DFT results

## monoclinic BaMoO4 in P21/m
mBEEF results
ΔH_f: -2.82 eV atom⁻¹
experiment: BaMoO4 (scheelite, tetragonal, I41/a): formation enthalpy -1550 kJ/mol (powder, 298.15 K, solution calorimetry)

## tetragonal ordered MgSe0.5Te0.5 in P4/mmm
r2SCAN+D3(BJ) results
relative total energy (R3m phase taken as zero): 31.49 meV per atom

## orthorhombic Hf2Ta2CN3 in Pmmm
PBEsol results
density of states within about 0.2 eV of the Fermi energy: 0.320 states/eV per atom
Hill-averaged shear modulus G_H: 178.4 GPa
aggregate Young's modulus Y (VRH): 447.8 GPa
VRH Poisson's ratio: 0.255
longitudinal wave velocity of the polycrystalline aggregate: 6.123 km s⁻¹
transverse wave speed c_T in a polycrystalline solid: 3.510 km s⁻¹

## orthorhombic Na2SiS3 in Cmc21
r2SCAN results
ΔH_f: -1.18 eV atom⁻¹

## monoclinic BeZnTeSe in Cc
PBEsol results
V/N: 22.0 A^3/atom

## rhombohedral AgRhS2 in R-3m
LDA results
remark: doubtful: it includes the strain energy of another functional's geometry
ΔH_f: -0.43 eV atom⁻¹

## R-Nb2O5 in C2/m, -3% uniaxial strain along [001], other dimensions held
r2SCAN results
total (electronic + ionic) dielectric constant: 55.1
experiment: unstrained Nb2O5 (amorphous): static permittivity 40

## monoclinic ordered Cu5Sn0.5Ge0.5 in C2/m, under an applied pressure of 3 GPa
r2SCAN results
density of states within about 0.4 eV of the Fermi energy: 0.272 states/eV per atom

## β-TeO3
r2SCAN results
unit-cell parameter a: 4.936 angstrom
unit-cell edge length c: 13.06 angstrom
density: 6.349 g/cm^3
⟨d_NN⟩: 1.914 angstrom
shortest Te nearest-neighbor distance: 1.914 angstrom
experiment: a = 4.908, c = 13.061 Å (diffraction), density 5.07 g/cm³

## trigonal IrAg2CuAl4 in P3m1, +1.6% uniaxial deformation along [11-20], cell otherwise fixed
rev-vdW-DF2 results
density of states within about 0.2 eV of the Fermi energy: 0.239 states/eV per atom

## MgZrN2 in R-3m, -1% biaxial strain in the (0001) plane
HSE06 results
theoretical lowest direct bandgap: 3.051 eV

## KSc2NbO6 in C2/m
r2SCAN results
remark: without LO-TO splitting
maximum zone-center phonon frequency (no LO-TO splitting): 803 cm⁻¹

## Cu2InBSe4 in I-4
r2SCAN results
ΔH_f: -0.35 eV atom⁻¹

## YRh2Ga2 in Fmmm
HISS results
theoretical energy gap: 0.00 eV

## trigonal ScAgS2 in P-3m1, keeping the ScAgSe2 lattice
BEEF-vdW results
theoretical lowest direct bandgap: 1.908 eV

## PbCdSTe in Cm, on the lattice of PbGeSTe
HSE06 results
remark: doubtful: the k-points may have missed a band edge, or a crossing of bands
theoretical lowest direct bandgap: 0.924 eV